Simulation summary

Compound  Space group  System  Functional  Volume [Å^3/atom]  observed
RuNiCu5Al  Pmm2  pressurized to 4 GPa  MACE-MPA-0 (machine-learned potential)  12.1  -
Sr3In2O4Te2  R-3m  pressurized to 1.5 GPa  rVV10  20.3  -
Co2Pd3Fe4  C2/m  -  PBEsol  12.4  -
WSSe  P-6m2  +0.5% isotropic strain within the (0001) plane  r²SCAN+D3(BJ)  19.4  -
CrRh3  Pm-3m  uniaxial [111] strain of +3.6%  SevenNet-0 (machine-learned potential)  14.0  -
cubic TiS2  -  -  GFN1-xTB (tight binding)  18.8  TiS2 (C2/m): volume = 39.12 Å³/atom (diffraction)
ZrIrGa5  P4/mmm  +2% isotropic strain within the (001) plane  PBEsol  17.1  -
Rb3NbO8  I-42m  -  MACE-MPA-0 (machine-learned potential)  17.7  -